Simulation summary

## V in No. 229
revPBE results
density of states within about 0.2 eV of the Fermi level: 1.709 states/eV per atom
mean Fermi velocity: 4.088 10⁵ m/s

## WC-type MoC
PW91 results
density of states within about 0.2 eV of the Fermi level: 0.212 states/eV per atom
mean Fermi velocity: 5.642 10⁵ m/s

## AlCu<sub>2</sub>Ni in No. 10
SCAN results
density of states within about 0.2 eV of the Fermi level: 0.431 states/eV per atom
mean Fermi velocity: 5.613 10⁵ m/s

## C15 ZrV2 in Fd-3m
DFT (PBEsol) results
density of states within about 0.2 eV of the Fermi level: 1.858 states/eV per atom
shear modulus (Hill average): 13.90 GPa
Young's modulus (Hill average): 40.46 GPa
elastic constant C11: 176.0 GPa
elastic constant C12: 139.3 GPa
elastic constant C44: 11.53 GPa
measured: Young's modulus = 54.5 GPa (resonant ultrasound spectroscopy)

## L11 NiCu in R-3m
DFT (PBEsol) results
density of states within about 0.2 eV of the Fermi level: 0.852 states/eV per atom
mean Fermi velocity: 3.478 10⁵ m/s
shear modulus (Hill average): 82.78 GPa
Young's modulus (Hill average): 218.1 GPa
elastic constant C11: 345.2 GPa
elastic constant C12: 138.5 GPa
measured: Cu0.5Ni0.5 (alloy, Fm-3m): Young's modulus = 200 GPa (film, homogeneous annealed foil, (111) texture, in-plane, microtensile test)

## hcp Ag in No. 194, under biaxial strain of -0.5% in the (0001) plane
r2SCAN meta-GGA results
density of states within about 0.2 eV of the Fermi level: 0.275 states/eV per atom
mean Fermi velocity: 13.85 10⁵ m/s
Drude plasma energy (mean over directions): 9.255 eV
Drude plasma energy (in the basal plane): 9.267 eV
Drude plasma energy (along c): 9.233 eV
resistivity times mean free path, ρλ (mean over directions): 8.442 10⁻¹⁶ Ω m²
measured: unstrained Ag (Fm-3m): plasma energy = 9.17 eV (Drude fit to measured dielectric function), plasma energy = 9.12 eV (Drude model), plasma energy = 9 eV

## Al, under 2.5 GPa
DFT (PBEsol) results
density of states within about 0.2 eV of the Fermi level: 0.375 states/eV per atom
mean Fermi velocity: 14.86 10⁵ m/s
shear modulus (Hill average): 39.96 GPa
Young's modulus (Hill average): 105.0 GPa
elastic constant C11: 138.3 GPa
elastic constant C12: 71.45 GPa
measured: Al (Fm-3m) at ambient pressure: shear modulus = 25 GPa (approximate), Young's modulus = 70.3 GPa (isotropic); Al (fcc, Fm-3m) at ambient pressure: C11 = 108 GPa (single crystal, 298 K), C12 = 61 GPa (single crystal, 298 K)

## γ-TiCu in P4/nmm, +2% biaxial strain in the (001) plane
DFT (PBE) results
density of states within about 0.2 eV of the Fermi level: 0.622 states/eV per atom
mean Fermi velocity: 3.637 10⁵ m/s
energy relative to the unstrained cell: 4.607 meV/atom
mean in-plane stress, positive in tension: 3.283 GPa

## Ga<sub>2</sub>Au in No. 225
RPBE results
density of states within about 0.2 eV of the Fermi level: 0.339 states/eV per atom
mean Fermi velocity: 11.01 10⁵ m/s
shear modulus (Hill average): 15.80 GPa
Young's modulus (Hill average): 43.56 GPa
elastic constant C11: 73.43 GPa
elastic constant C12: 53.02 GPa

## TiNbC2 in P-3m1
r2SCAN meta-GGA results
density of states within about 0.2 eV of the Fermi level: 0.327 states/eV per atom
mean Fermi velocity: 5.216 10⁵ m/s

## Cu<sub>6</sub>RhPt in No. 187
DFT (PBE) results
density of states within about 0.2 eV of the Fermi level: 0.574 states/eV per atom

## α-Zr in P63/mmc
r2SCAN meta-GGA results
density of states within about 0.2 eV of the Fermi level: 0.851 states/eV per atom
mean Fermi velocity: 3.755 10⁵ m/s
Drude plasma energy (mean over directions): 4.074 eV
Drude plasma energy (in the basal plane): 3.945 eV
Drude plasma energy (along c): 4.319 eV
resistivity times mean free path, ρλ (mean over directions): 14.51 10⁻¹⁶ Ω m²

## VWCS in R3m
DFT (PBEsol) results
density of states within about 0.2 eV of the Fermi level: 0.746 states/eV per atom
mean Fermi velocity: 3.776 10⁵ m/s
shear modulus (Hill average): 89.23 GPa
Young's modulus (Hill average): 235.2 GPa
elastic constant C11: 347.6 GPa
elastic constant C12: 90.66 GPa

## AuNa<sub>2</sub> in No. 140
DFT (PBE) results
density of states within about 0.2 eV of the Fermi level: 0.300 states/eV per atom

## Ir, under 5 GPa
rev-vdW-DF2 results
density of states within about 0.2 eV of the Fermi level: 0.925 states/eV per atom
mean Fermi velocity: 7.822 10⁵ m/s
Drude plasma energy (mean over directions): 10.61 eV
resistivity times mean free path, ρλ (mean over directions): 3.688 10⁻¹⁶ Ω m²
measured: Ir (Fm-3m): product of resistivity and mean free path = 3.8 10⁻¹⁶ Ω m² (film, 295 K, by Fuchs' model, Fuchs-Sondheimer fit of resistivity against thickness)

## TiN, [110] axis strained uniaxially by -2.4%
r2SCAN meta-GGA results
density of states within about 0.2 eV of the Fermi level: 0.402 states/eV per atom
mean Fermi velocity: 7.292 10⁵ m/s
Drude plasma energy (mean over directions): 7.934 eV
resistivity times mean free path, ρλ (mean over directions): 5.969 10⁻¹⁶ Ω m²
energy relative to the unstrained cell: 8.289 meV/atom
uniaxial stress, positive in tension: -11.99 GPa
measured: unstrained TiN (Fm-3m): plasma energy = 7 eV

## B2 AlRh in No. 221
revPBE results
density of states within about 0.2 eV of the Fermi level: 0.296 states/eV per atom
mean Fermi velocity: 5.437 10⁵ m/s

## IrRu in No. 164
r2SCAN meta-GGA results
density of states within about 0.2 eV of the Fermi level: 0.812 states/eV per atom
mean Fermi velocity: 5.635 10⁵ m/s
Drude plasma energy (mean over directions): 8.186 eV
Drude plasma energy (in the basal plane): 8.601 eV
Drude plasma energy (along c): 7.285 eV
resistivity times mean free path, ρλ (mean over directions): 5.130 10⁻¹⁶ Ω m²

## hcp Mg in P63/mmc, +0.5% biaxial strain in the (0001) plane
DFT (PBE) results
density of states within about 0.2 eV of the Fermi level: 0.426 states/eV per atom
Drude plasma energy (mean over directions): 7.860 eV
Drude plasma energy (in the basal plane): 7.652 eV
Drude plasma energy (along c): 8.260 eV
resistivity times mean free path, ρλ (mean over directions): 9.437 10⁻¹⁶ Ω m²
resistivity times mean free path, ρλ (in the basal plane): 9.780 10⁻¹⁶ Ω m²

## breithauptite (NiSb), [0001] axis strained uniaxially by +1.5%
WC results
density of states within about 0.2 eV of the Fermi level: 0.487 states/eV per atom
mean Fermi velocity: 6.350 10⁵ m/s

## SbAuPdSn in No. 156
r2SCAN meta-GGA results
density of states within about 0.2 eV of the Fermi level: 0.379 states/eV per atom
mean Fermi velocity: 8.971 10⁵ m/s
shear modulus (Hill average): 28.98 GPa
Young's modulus (Hill average): 79.26 GPa
elastic constant C11: 132.6 GPa
elastic constant C12: 90.41 GPa

## Ba2N in R-3m
PBEsol+D3(BJ) results
density of states within about 0.2 eV of the Fermi level: 0.641 states/eV per atom
mean Fermi velocity: 2.776 10⁵ m/s

## β-LiAl in Fd-3m
DFT (PBEsol) results
density of states within about 0.2 eV of the Fermi level: 0.178 states/eV per atom
mean Fermi velocity: 5.497 10⁵ m/s
shear modulus (Hill average): 35.30 GPa
Young's modulus (Hill average): 85.70 GPa
elastic constant C11: 72.56 GPa
elastic constant C12: 38.58 GPa

## Ca<sub>2</sub>N in No. 166, under biaxial strain of -1.5% in the (0001) plane
DFT (PBEsol) results
density of states within about 0.2 eV of the Fermi level: 0.287 states/eV per atom
mean Fermi velocity: 4.726 10⁵ m/s
Drude plasma energy (mean over directions): 2.743 eV
Drude plasma energy (in the basal plane): 3.286 eV
Drude plasma energy (along c): 0.990 eV
resistivity times mean free path, ρλ (mean over directions): 31.08 10⁻¹⁶ Ω m²
measured: unstrained Ca2N (R-3m): plasma energy = 2.78 eV (Drude-Lorentz fit to reflectivity)